{"compound": "CuAu-ordered AlGaN2", "method": "PET-OMat-S (machine-learned potential)", "mean atomic volume [A^3/atom]": 11.2}
{"compound": "Co3Ir", "space_group": "R-3m", "method": "PET-OMat-S (machine-learned potential)", "mean atomic volume [A^3/atom]": 12.1}
{"compound": "Zn2HgCdTe4", "space_group": "R3m", "system": "(0001) biaxial strain, ε = +0.75%", "method": "GGA-PBEsol", "mean atomic volume [A^3/atom]": 31.4}
{"compound": "Al2CoRu", "space_group": "I4/mmm", "system": "+2% uniaxial deformation along [100]", "method": "MACE-MPA-0 (machine-learned potential)", "mean atomic volume [A^3/atom]": 12.8}
{"compound": "SnInAg2", "space_group": "P3m1", "system": "(0001) biaxial strain, ε = -0.8%", "method": "PET-MAD-S 1.6 (machine-learned potential)", "mean atomic volume [A^3/atom]": 21.6}
{"compound": "Sb2O5", "space_group": "Cmcm", "lab value": "Sb2O5 (C2/c): volume 11.37 Å³/atom (diffraction)", "method": "rev-vdW-DF2", "mean atomic volume [A^3/atom]": 14.8}
{"compound": "RbBrF6", "space_group": "R-3", "method": "vdW-DF-C09", "mean atomic volume [A^3/atom]": 15.3}
{"compound": "NbGaPb2O6", "space_group": "P4/mmm", "system": "(100) biaxial strain, ε = +1%", "method": "GGA-PBEsol", "mean atomic volume [A^3/atom]": 12.7}
{"compound": "Nb3ZrSi4", "space_group": "Pm", "system": "at a pressure of 2 GPa", "method": "r²SCAN", "mean atomic volume [A^3/atom]": 15.7}
{"compound": "SiGeN2O", "space_group": "P21", "method": "SevenNet-l3i5 (machine-learned potential)", "mean atomic volume [A^3/atom]": 13.1}
{"compound": "ZrRbCsI6", "space_group": "F-43m", "method": "GGA-PBE", "mean atomic volume [A^3/atom]": 47.1}
{"compound": "RbLiIBr", "space_group": "R3m", "method": "GGA-PBEsol", "mean atomic volume [A^3/atom]": 32.4}